First-principles data

Q: What does optB86b-vdW give for lead borophosphate (PbBPO5) (P3221) (remark: doubtful: it includes the strain energy of another functional's geometry)?
A: The enthalpy of formation is -2.29 eV per atom.

Task: estimate the BEEF-vdW result for IrPdCuGa (F-43m) (remark: doubtful: it includes the strain energy of another functional's geometry).
Answer: enthalpy of formation -0.29 eV per atom

Q: What does r2SCAN give for Ce2U2B3C5 (Pmm2)?
A: The enthalpy of formation is -0.45 eV per atom.

Q: What does MACE-MPA-0 (machine-learned potential) give for vanadium digermanide (VGe2) (P6222)?
A: The enthalpy of formation is -0.16 eV per atom.

Task: estimate the r2SCAN result for KTlCl4 (I41/a).
Answer: enthalpy of formation -1.35 eV per atom

Q: What does r2SCAN+SOC give for CuGa2AsSe2 (Cmc21) (remark: doubtful: it includes the strain energy of another functional's geometry)?
A: The enthalpy of formation is -0.43 eV per atom.

Task: estimate the PBEsol result for scandium oxide (Sc2O3) (R-3c).
Answer: enthalpy of formation -3.63 eV per atom
When Sc2O3 (Ia-3) is measured, the formation enthalpy is -1908 kJ/mol (298 K, Kubaschewski thermochemical tables).

Q: What does PET-MAD-S 1.6 (machine-learned potential) give for beta-barium hexafluorozirconate?
A: The enthalpy of formation is -4.19 eV per atom.

Task: estimate the r2SCAN+SOC result for PdAg4Zn5 (P4/mmm).
Answer: enthalpy of formation -0.14 eV per atom

Q: What does PET-OMat-S (machine-learned potential) give for AuAg3 (C2/m)?
A: The enthalpy of formation is -0.05 eV per atom.

Task: estimate the r2SCAN result for Ba2HgAsBi (Cmc21).
Answer: enthalpy of formation -1.00 eV per atom

Task: estimate the PBEsol result for γ-Sr2GeSe4.
Answer: enthalpy of formation -1.30 eV per atom

Task: estimate the r2SCAN+D3(BJ) result for HfTi2Se6 (P-31c).
Answer: enthalpy of formation -1.38 eV per atom

Task: estimate the r2SCAN+SOC result for Mg2Sc3Pd4 (P-3m1).
Answer: enthalpy of formation -0.73 eV per atom

Task: estimate the OFR2 result for VSnS2Se2 (P2/m) (remark: doubtful: it includes the strain energy of another functional's geometry).
Answer: enthalpy of formation -0.58 eV per atom

Q: What does r2SCAN give for ordered AgAlS0.5Se1.5 (C2)?
A: The enthalpy of formation is -0.79 eV per atom.

Q: What does r2SCAN give for PdAu4 (I4/m)?
A: The enthalpy of formation is -0.08 eV per atom.

Task: estimate the PBEsol result for CrGe (P6/mmm).
Answer: enthalpy of formation -0.05 eV per atom

Q: What does r2SCAN give for Ag2HgSnS2Se2 (P1)?
A: The enthalpy of formation is -0.27 eV per atom.

Q: What does PBEsol+D3(BJ) give for AgPb2ClBr4 (C2/m) (remark: doubtful: it includes the strain energy of another functional's geometry)?
A: The enthalpy of formation is -1.01 eV per atom.

Q: What does r2SCAN give for LiGdO2 (Pnma) (remark: doubtful: it includes the strain energy of another functional's geometry)?
A: The enthalpy of formation is -3.12 eV per atom.

Q: What does PET-OMat-S (machine-learned potential) give for Y3PS2 (P-3m1)?
A: The enthalpy of formation is -1.95 eV per atom.

Q: What does HSE06 give for Cs2IBr3F2 (I4mm)?
A: The enthalpy of formation is -1.47 eV per atom.

Task: estimate the MACE-MPA-0 (machine-learned potential) result for Au3Sb2 (Pbam) (remark: doubtful: it relaxed to a cell whose proportions differ from the given one's by over 8%).
Answer: enthalpy of formation -0.01 eV per atom